Simulation summary

Calculations on Mn2Fe3Ni5 (space group P2/m, No. 10) with MACE-MPA-0 (machine-learned potential) yield a lowest q = 0 optical phonon frequency ν_opt (minus sign if imaginary) of 111.2 cm-1.

Calculations on SnGeAs2 (space group I-42d, No. 122) with PBEsol yield a cell volume per atom of 24.0 Å³/atom.

With PBE+D3(BJ), we obtain for W2Mo2S5Se3 (space group P3m1, No. 156) (+1.5% biaxial strain in the (0001) plane) an εzz (z normal to the (0001) plane) of -0.512 %.

Calculations on HfTi2VO8 (space group P2, No. 3) with PBE (remark: doubtful: it includes the strain energy of another functional's geometry) yield a formation energy of -3.06 eV atom⁻¹.

With r2SCAN, we obtain for Ag2CuSn (space group Pmn2_1, No. 31) a distance from silver to the furthest atom in its first coordination sphere of 3.013 Å.

When unstrained CsCl (Fm-3m) is measured, the volume is 43.24 Å³/atom (diffraction). Calculations on rock salt caesium chloride (space group Fm-3m, No. 225) (-0.5% uniaxial strain along [111]) with PBE yield a cell volume per atom of 44.5 Å³/atom.

Calculations on Na2MnF4 (space group I4/mmm, No. 139) with HSE06 yield a theoretical bandgap of 3.81 eV.

Calculations on Ba2MnHgS4 (space group P4/mmm, No. 123) (+3% shear strain between [100] and [001]) with revPBE yield a net spin moment of 0.53 μB per atom.

Calculations on Bi3SbTe6 (space group R3m, No. 160) (-0.8% biaxial strain in the (0001) plane) with PBE+D3(BJ) yield a strain energy Es of 0.870 meV/atom and an average in-plane normal stress (+ tensile, − compressive) of -0.529 GPa.

Calculations on Rb4ZnPAs (space group R3m, No. 160) with PBEsol yield an effective mass of electrons of 0.25 m_e.

Calculations on HfNbAlC (space group P3m1, No. 156) with SCAN (remark: doubtful: it includes the strain energy of another functional's geometry) yield a formation energy of -0.70 eV atom⁻¹.

Calculations on W2TiVO8 (space group Immm, No. 71) with PBE (remark: not the ground state) yield a net spin moment of 0.20 μB per atom.